DFT results

* wurtzite ZnSe, (0001)-plane biaxial strain: +1%: PET-MAD-S 1.6 (machine-learned potential) volume 23.1 Å³ per atom; vs measured: unstrained ZnSe (P63mc): volume = 22.39 Å³/atom (diffraction)